| formula | symmetry | system | measured | functional | calculated energy band gap [eV] |
|---|---|---|---|---|---|
| HfZrSi2O8 | I-4 | - | - | PBEsol+U | 4.21 |
| Y2ScInN4 | P2/m | - | - | GW (G0W0 from PBEsol) | 1.53 |
| CdCl2 | R-3m | +3% biaxial strain in the (0001) plane | unstrained CdCl2 (R-3m): band gap 6.4 eV (single crystal, near-normal-incidence reflectance) | HSE06@PBE | 4.47 |
| Sn2Sb2Te5 | P-1 | - | - | HSE06 | 0.00 |